Computed values

1. rhombohedral H3 In1 O3 in #148: PBEsol energy of formation -1.34 eV/atom; vs experimental value: H3 In1 O3 (Im-3): formation enthalpy = -895 kJ/mol (298 K)
2. full-Heusler Ni2TiSn: PET-OMat (a learned potential that was trained on PBE), at its own relaxed structure and not DFT's energy of formation -0.45 eV/atom; vs experimental value: formation enthalpy = -187 kJ/mol (298 K, direct reaction calorimetry)
3. fluorite-type CoSi2 in #225: MS2 energy of formation -0.23 eV/atom; vs experimental value: formation enthalpy = -102.8 kJ/mol, or -0.3552 eV/atom
4. cubic calcium aluminum tungsten oxide Ca4Al6WO16 in #217: B3LYP energy of formation -3.32 eV/atom